Within r2SCAN+U, a (110)-oriented tetragonal WAlO4 surface (space group P-421m) is found to have an E_surf of 1.22 J/m².
orthorhombic BeCdTe2 (space group Pna21) was studied in DD-RSH-CAM with spin-orbit coupling, where its calculated Eg equals 2.73 eV.
Within r²SCAN, orthorhombic Ti3Ba6Te2O18 (space group Imm2) is found to have an average volume per atom of 14.4 Å³ per atom.
rhombohedral GaNi2BiO6 (space group R3) was studied in HSE, where its average volume per atom equals 10.8 Å³ per atom.
a (112)-oriented D023 Pd3Mn surface was studied in r²SCAN, where its WF equals 4.60 eV.
triclinic HfH2TeO6 (space group P1) was studied in r2SCAN+D4, where its average volume per atom equals 11.7 Å³ per atom.
Within r2SCAN+rVV10, orthorhombic AlMgBO4 (space group Pnma) is found to have a total magnetic moment per atom of 0.00 μB/atom.
Within HSE, tetragonal Mg2AsBr (space group I-42d) is found to have a calculated smallest valence-to-conduction band separation at the same k-point of 2.45 eV.
Within GW (G0W0 from r2SCAN), tetragonal AgNaF4 (space group I4/mcm) (start: r²SCAN) is found to have a calculated Eg of 5.08 eV.
Within r²SCAN, monoclinic Ta2HfSc6LiC6Cl6 (space group C2/m) is found to have a calculated Eg of 0.00 eV.
Within HSE, KYS2 (space group R-3m) is found to have a calculated smallest valence-to-conduction band separation at the same k-point of 4.07 eV and a calculated band gap including spin-orbit coupling of 3.24 eV. Measurements on KYS2 (R-3m) find a band gap of 4.01 eV (doped, band edge in photoluminescence excitation).
tetragonal Cu4Ge (space group I4/m) was studied in r²SCAN, where its theoretical density equals 8.94 g/cm^3, its ΔE vs. competing phases equals 16 meV/atom, its cohesive energy per atom equals 3.87 eV/atom and its total DOS at the Fermi energy equals 0.25 per eV per atom.
Within r²SCAN, monoclinic Ba8IrV15O64Se8 (space group Pm) is found to have a theoretical density of 4.58 g/cm^3, a ΔE vs. competing phases of 28 meV/atom and a cohesive energy per atom of 5.32 eV/atom.
Within r²SCAN, MgHfN2 (space group P3m1) is found to have a calculated Eg of 2.81 eV.
Ga2GeTe2 (space group P3m1) was studied in r2SCAN+rVV10, where its theoretical density equals 5.39 g/cm^3, its ΔE vs. competing phases equals 2 meV/atom and its cohesive energy per atom equals 3.36 eV/atom.
Within r²SCAN, a (111)-oriented monoclinic CoNiO2 surface (space group C2/m) is found to have an E_surf of 1.19 J/m².
tetragonal MnMgKAs2 (space group I-4m2) was studied in r²SCAN, where its calculated Eg equals 0.00 eV.
Within r²SCAN, the (01-15) surface of Y2Mg2Si2Te (space group R-3m) (remark: on (01−15), with the saddle 0.07 eV below the gas) is found to have a kinetic barrier to dissociative adsorption of NH3 gas with the r2SCAN meta-GGA of 0.00 eV.
orthorhombic caesium molybdate was studied in r2SCAN+rVV10, where its heat of formation equals -2.32 eV/atom. In experiments on it, the formation enthalpy is -2.24 eV/atom (298 K, thermochemical tables).
monoclinic BiAlB2O6 (space group C2) was studied in r²SCAN, where its high-frequency dielectric constant ε∞ (r2SCAN) equals 3.22.
a (010)-oriented orthorhombic NiCu2Ge surface (space group Pmmn) was studied in RPBE (remark: relaxed again to a volume 9% larger than its try's), where its DFT (RPBE) adsorption energy for H* equals -0.37 eV.
CsInSbTe (space group C2/c) was studied in r2SCAN+rVV10, where its average volume per atom equals 42.4 Å³ per atom.
a (10-11)-oriented trigonal VTaHf3Si3N surface (space group P-31m) was studied in r²SCAN, where its E_surf equals 2.43 J/m².
Within r²SCAN, rhombohedral CuPt3Co (space group R3m) is found to have a theoretical density of 16.88 g/cm^3, a ΔE vs. competing phases of 42 meV/atom, a cohesive energy per atom of 5.26 eV/atom and a total DOS at the Fermi energy of 0.66 per eV per atom.